DFT results

compound	symmetry	system	method	volume [Å³ per atom]	expt.
Mg2Cd3S3Te2	R3m	+0.8% uniaxial strain along [11-20]	PET-OMat-S+D3(BJ) (machine-learned potential)	27.8	-
Ge5Si2C	P3m1, No. 156	-	GFN1-xTB (tight binding)	20.9	-
Zn3MoN4	Pmn21, No. 31	(001)-plane biaxial strain: -3%	r2SCAN+SOC	11.6	unstrained Zn3MoN4 (Pmn21): volume 12.33 Å³/atom (295 K, diffraction)
ordered Sc0.4In0.2Al0.4N	R-3m, No. 166	(0001)-plane biaxial strain: -2.4%	r²SCAN	10.0	-
CrSnO2	P63/mmc, No. 194	-	HSE06	13.2	-
ZnSc2Zr	P4/mmm	-	WC	20.3	-
TaPt	Cmcm, No. 63	(010)-plane biaxial strain: -1.5%	PET-OMAD-S (machine-learned potential)	16.0	-
Pd3Hg	I4/mmm, No. 139	-	PBEsol	15.7	-
HfNbC	Pmn21	-	HSE06	15.1	-
In6NPSb4	Pmm2	-	HSE06	29.3	-
VMnGa	I4mm, No. 107	+0.75% axial strain in the [001] direction	HSE06	12.5	-
WNi3	R-3m	-	MACE-MPA-0 (machine-learned potential)	12.0	-